TASK gives monoclinic SnGe5S2Te4 in Cm, No. 8 (+2% uniaxial strain along [100]) a calculated band-gap energy of 0.74 eV. PET-OMat-S (machine-learned potential) gives trigonal YPd2As2 in P-3m1, No. 164 (remark: without LO-TO splitting) a top zone-centre optical mode of 202 1/cm. rVV10 predicts that rhombohedral calcium chloride (CaCl2) in R-3m, No. 166 has a volume per atom of 27.4 Å^3/atom. As measured, CaCl2 (Pnnm) has a volume of 28.09 Å³/atom (diffraction). DFT-HSE06 gives rhombohedral BaSrHf2O6 in R3, No. 146 (at 5 GPa) a calculated band-gap energy of 6.14 eV.